Simulation summary

[r2SCAN] CaBi2O6 (P-31m): volume = 14.7 Å³/atom
[r²SCANh] orthorhombic Cu2MoO4 (Fddd, No. 70): volume = 14.7 Å³/atom
[LDA] tetragonal ordered Hg0.8Cd0.2Se (I-4m2, No. 119): volume = 27.7 Å³/atom
[r2SCAN] Ta4VSi3 (I4/mcm): volume = 15.1 Å³/atom
[HSE06] rhombohedral K2O3Sn2 (R-3m, No. 166): volume = 21.6 Å³/atom; vs experimental value: volume 21.28 Å³/atom (diffraction)
[r2SCAN] orthorhombic PtScZn2 (Pmmn, No. 59): volume = 15.6 Å³/atom
[r2SCAN] hexagonal C3Nb4Sn (P63/mmc, No. 194): volume = 13.5 Å³/atom
[HSE06] Mn3(BO3)2 (Pnnm): volume = 10.4 Å³/atom; vs experimental value: volume 10.44 Å³/atom (diffraction)
[r2SCAN] BaAl2Ge2 (I4/mmm): volume = 23.8 Å³/atom; vs experimental value: volume 23.56 Å³/atom (diffraction)
[HSE06] monoclinic CuIn5Te8 (C2, No. 5): volume = 35.0 Å³/atom
[PBEsol] hexagonal N2Sc3Si (P63/mmc, No. 194): volume = 13.5 Å³/atom
[r2SCAN] monoclinic Ga2Ge2Ta3Zr2 (P21/c, No. 14): volume = 17.5 Å³/atom
[r2SCAN] monoclinic B2La3N3 (P2/m, No. 10): volume = 15.8 Å³/atom
[r²SCAN+rVV10] rhombohedral Ag3F6Na3O6W2 (R-3, No. 148): volume = 13.2 Å³/atom; vs experimental value: volume 13.63 Å³/atom (diffraction)
[r²SCAN+rVV10] Mg3Al2Se6 (R3): volume = 26.1 Å³/atom
[r2SCAN] triclinic Ba5BeIr4O18 (P1, No. 1): volume = 15.3 Å³/atom
[r2SCAN] cubic Bi3O6Y (Pa-3, No. 205): volume = 17.1 Å³/atom
[r²SCAN+rVV10] orthorhombic Ge2TcTh (Pnma, No. 62): volume = 20.0 Å³/atom
[r²SCAN+U] monoclinic O4Ti2V (C2/m, No. 12): volume = 11.6 Å³/atom
[r²SCAN+U] monoclinic Ca3O8V2 (C2/m, No. 12): volume = 12.9 Å³/atom
[HSE06] triclinic AsCr7Cs24O28 (P1, No. 1): volume = 24.0 Å³/atom
[r2SCAN] cubic O7Ru2Y2 (Fd-3m, No. 227): volume = 11.9 Å³/atom
[r2SCAN] purple plague (Al2Au): volume = 18.0 Å³/atom; vs experimental value: volume 18.00 Å³/atom (diffraction)
[r2SCAN] triclinic Ba4N4Ti (P-1, No. 2): volume = 21.2 Å³/atom